{"formula": "Y2GeO7C", "sg": "P-1, no. 2", "xc": "r²SCAN", "Y phonon band center [cm⁻¹]": 182, "Ge phonon band center [cm⁻¹]": 309, "C phonon band center [cm⁻¹]": 1006, "O phonon band center [cm⁻¹]": 485}
{"formula": "antiperovskite InY3C", "xc": "r²SCAN", "remark": "without LO-TO splitting", "highest-frequency Γ mode without LO–TO splitting [cm⁻¹]": 336}
{"formula": "AlGeTe3", "sg": "P-31m", "case": "at 300 K", "xc": "r2SCAN+rVV10", "ω at 50% κ_ph accumulation [cm⁻¹]": 37, "ω at 90% κ_ph accumulation [cm⁻¹]": 72}
{"formula": "γ-WBi2O6", "xc": "r²SCAN", "mean on-site interatomic force constant (IFC) for Bi [N/m]": 186, "mean on-site interatomic force constant (IFC) for W [N/m]": 753, "mean on-site interatomic force constant (IFC) for O [N/m]": 209}
{"formula": "TiP2S6", "sg": "Fdd2, no. 43", "xc": "r²SCAN", "Ti phonon band center [cm⁻¹]": 229, "P phonon band center [cm⁻¹]": 403, "S phonon band center [cm⁻¹]": 244}
{"formula": "Sr5P4", "sg": "Cmce, no. 64", "case": "at a temperature of 300 K", "xc": "r2SCAN+rVV10", "phonon thermal conductivity in the a direction inside one 100 nm grain [W/m-K]": 1.4, "lattice thermal conductivity along the b axis within a single 100 nm grain [W/m-K]": 1.4, "lattice thermal conductivity along the c axis within a single 100 nm grain [W/m-K]": 1.7}
{"formula": "Be2LiNa2F7", "sg": "P-42_1m, no. 113", "xc": "r²SCAN", "cell volume per atom [Å³/atom]": 11.3, "experiment": "volume = 11.63 Å³/atom (diffraction)"}
{"formula": "SnRhCuS4", "sg": "Imma, no. 74", "case": "electrons in the conduction band", "xc": "r2SCAN + spin-orbit coupling", "remark": "The undoped crystal's own electrons and holes change the coefficient by 10 μV/K or more up to 10¹⁹ per cm³ at 900 K, and the second set's often at heavier doping and lower temperature too. Those values hang on the gap, and on giving electrons and holes the same relaxation time. r2SCAN usually makes a gap too narrow. HSE06 gives these bands a gap of 1.55 eV", "S at carrier concentration 1e+18 cm⁻³ and T = 600 K [μV/K]": -639, "S at carrier concentration 1e+19 cm⁻³ and T = 600 K [μV/K]": -443, "S at carrier concentration 1e+20 cm⁻³ and T = 600 K [μV/K]": -253, "S at carrier concentration 1e+21 cm⁻³ and T = 600 K [μV/K]": -101}
{"formula": "spinel CdFe2O4", "sg": "Fd-3m", "xc": "r2SCAN+U and HSE06", "ion-clamped dielectric constant": 4.90, "ionic dielectric constant": 11.4, "refractive index": 2.21, "birefringence": 0.000, "optical reflectivity at photon energies below E_g": 0.143, "clamped-ion polarisability [Å³ per formula unit]": 11.2, "experiment": "refractive index = 2.39 (at 589 nm)"}
{"formula": "MgHf2O5", "sg": "Cmcm", "xc": "r²SCAN", "maximum phonon wavenumber [cm⁻¹]": 799, "highest zone-center longitudinal optical phonon frequency [cm⁻¹]": 799, "phonon band centre [cm⁻¹]": 362, "Debye temperature from the mean phonon frequency [K]": 694, "width of the largest phonon bandgap [cm⁻¹]": 0, "E_ZPE [meV atom⁻¹]": 67.3}
{"formula": "LaYO4", "sg": "Cm, no. 8", "xc": "r²SCAN", "coefficient of thermal expansion (CTE) in the a direction at 300 K [ppm/K]": 7.6, "coefficient of linear thermal expansion (CLTE) parallel to b at 300 K [ppm/K]": 6.3, "coefficient of thermal expansion (CTE) in the c direction at 300 K [ppm/K]": 14.3}
{"formula": "AlSiSe3", "sg": "P-31m, no. 162", "xc": "r2SCAN and r2SCAN+rVV10", "static relative permittivity": 10.9}
{"formula": "Zn4TeSe2S", "sg": "I-42m, no. 121", "case": "hole transport", "xc": "r2SCAN + spin-orbit coupling", "S at carrier concentration 1e+18 cm⁻³ and T = 600 K [μV/K]": 602, "S at carrier concentration 1e+19 cm⁻³ and T = 600 K [μV/K]": 406, "S at carrier concentration 1e+20 cm⁻³ and T = 600 K [μV/K]": 224, "S at carrier concentration 1e+21 cm⁻³ and T = 600 K [μV/K]": 91}
{"formula": "InAg2BSe4", "sg": "I-4, no. 82", "xc": "r²SCAN", "percent expansion of the a axis for 1% volume expansion": 0.30, "relative change in cell parameter c (%) for a relative volume change of 1%": 0.40}
{"formula": "Zr3HfS8", "sg": "R-3m, no. 166", "case": "electrons in the conduction band", "xc": "r2SCAN + spin-orbit coupling", "remark": "The undoped crystal's own electrons and holes change the coefficient by 10 μV/K or more up to 10¹⁸ per cm³ at 900 K, and the second set's often at heavier doping and lower temperature too. Those values hang on the gap, and on giving electrons and holes the same relaxation time. r2SCAN usually makes a gap too narrow. HSE06 gives these bands a gap of 1.60 eV", "S at carrier concentration 1e+18 cm⁻³ and T = 300 K [μV/K]": -538, "S at carrier concentration 1e+19 cm⁻³ and T = 300 K [μV/K]": -344, "S at carrier concentration 1e+20 cm⁻³ and T = 300 K [μV/K]": -168, "S at carrier concentration 1e+21 cm⁻³ and T = 300 K [μV/K]": -49}
{"formula": "MoO3", "sg": "Cmcm, no. 63", "xc": "r²SCAN", "frequency of the strongest IR mode [cm⁻¹]": 138, "maximum IR mode intensity [km/mol]": 2983, "infrared intensity sum [km/mol]": 8975, "frequency of the highest polar LO mode [cm⁻¹]": 996}
{"formula": "IrAsS4", "sg": "C2/m, no. 12", "case": "electrons in the conduction band", "xc": "r2SCAN + spin-orbit coupling", "remark": "The undoped crystal's own electrons and holes change the coefficient by 10 μV/K or more up to 10¹⁹ per cm³ at 600 K and up to 10¹⁹ at 900 K, and the second set's often at heavier doping and lower temperature too. Those values hang on the gap, and on giving electrons and holes the same relaxation time. r2SCAN usually makes a gap too narrow. HSE06 gives these bands a gap of 0.91 eV", "S at carrier concentration 1e+18 cm⁻³ and T = 900 K [μV/K]": -112, "S at carrier concentration 1e+19 cm⁻³ and T = 900 K [μV/K]": -158, "S at carrier concentration 1e+20 cm⁻³ and T = 900 K [μV/K]": -159, "S at carrier concentration 1e+21 cm⁻³ and T = 900 K [μV/K]": -87}
{"formula": "BaCoRuO6", "sg": "P312", "xc": "r2SCAN+U and HSE06", "frequency of the strongest IR mode [cm⁻¹]": 637, "maximum IR mode intensity [km/mol]": 3305, "infrared intensity sum [km/mol]": 6536, "frequency of the highest polar LO mode [cm⁻¹]": 706}
{"formula": "MnCuTeO6", "sg": "P4_2nm, no. 102", "case": "at a temperature of 600 K", "xc": "r2SCAN+U", "ω at 50% κ_ph accumulation (100 nm grains) [cm⁻¹]": 113, "ω at 90% κ_ph accumulation (100 nm grains) [cm⁻¹]": 253}
{"formula": "RbBSe3", "sg": "P2_1/c, no. 14", "xc": "r2SCAN+rVV10", "B–Se nearest-neighbor distance [Å]": 2.04, "Rb–Se nearest-neighbor distance [Å]": 3.48}
{"formula": "FeCa2O3Br", "sg": "P4/nmm, no. 129", "xc": "r2SCAN+U+rVV10", "remark": "without LO-TO splitting", "highest-frequency Γ mode without LO–TO splitting [cm⁻¹]": 703}
{"formula": "Al2SiTe", "sg": "I-42d, no. 122", "case": "at a temperature of 300 K", "xc": "r2SCAN+rVV10", "cubic anharmonic force as a percentage of the harmonic force at classical thermal displacements": 17, "four-phonon scattering as a percentage of all scattering of heat-carrying phonons": 8, "Wigner coherence term as a percentage of total κ_L": 1}
{"formula": "beta-Bi2Rh", "case": "hole transport", "xc": "HSE06 + spin-orbit coupling", "S at carrier concentration 1e+18 cm⁻³ and T = 600 K [μV/K]": 8, "S at carrier concentration 1e+19 cm⁻³ and T = 600 K [μV/K]": 8, "S at carrier concentration 1e+20 cm⁻³ and T = 600 K [μV/K]": 13, "S at carrier concentration 1e+21 cm⁻³ and T = 600 K [μV/K]": 35}
{"formula": "Al7GaO12", "sg": "R-3, no. 148", "case": "at a temperature of 300 K", "xc": "r²SCAN", "phononic part of the thermal conductivity for heat flow along the crystallographic a axis [W/m-K]": 19, "κ_ph ∥ b [W/m-K]": 19, "κ_L,c [W/m-K]": 21}